When zinc-blende GaN is calculated with HSEsol, the volume is 11 Å³/atom. Experimentally, GaN (P63mc) has a volume of 11.52 Å³/atom (diffraction). When CdI2-type MgI2 is calculated with PBE0, the volume is 39 Å³/atom. Experiment gives it a volume of 34.18 Å³/atom (150 K, diffraction). When cubic RbCaF3 is calculated with PBEsol, the volume is 17 Å³/atom. As measured, it has a volume of 17.56 Å³/atom (diffraction). When cubic Cs2KMnF6 is calculated with vdW-DF2, the volume is 20 Å³/atom. When zinc-blende BeS is calculated with optB88-vdW, the volume is 14 Å³/atom. When InAlP2 (I-42d) is calculated with PBE, the volume is 23 Å³/atom. We ran optB86b-vdW on AgPd(IO3)3 (P-1) and found that its volume is 15 Å³/atom. Experimentally, it has a volume of 15.61 Å³/atom (173 K, diffraction). We ran LDA on monazite SmPO4 and found that its volume is 11 Å³/atom. Experimentally, it has a volume of 11.85 Å³/atom (diffraction). When MoSi2-type Hf2Cu (I4/mmm) is calculated with r²SCAN, the volume is 18 Å³/atom. Experiment gives it a volume of 18.64 Å³/atom (diffraction). We ran PET-OMATPES (a learned potential that was trained on r2SCAN), at its own relaxed structure and not DFT's on tetragonal GdC2 and found that its volume is 14 Å³/atom. We ran MS2 on ulexite (NaCaB5O6(OH)6·5H2O) and found that its volume is 9 Å³/atom. In the lab, it shows a volume of 8.61 Å³/atom (diffraction). When ScCu2 (I4/mmm) is calculated with r2SCAN+rVV10, the volume is 15 Å³/atom. We ran vdW-DF-cx on La4Ni3O10 (Cmce) and found that its volume is 12 Å³/atom. Measurements on La4Ni3O10 (Cmce) find a volume of 12.16 Å³/atom (diffraction). When Pb3BiV3O12 (Cc) is calculated with PBEsol, the volume is 16 Å³/atom. We ran SCAN on Cs2HgSe2 (Pbam) and found that its volume is 41 Å³/atom. When Cs2HgSe2 (Pbam) is measured, the volume is 39.83 Å³/atom (100 K, diffraction). When Tl2Te (C2/c) is calculated with PBE+D3, the volume is 33 Å³/atom. In the lab, it shows a volume of 32.68 Å³/atom (293 K, diffraction).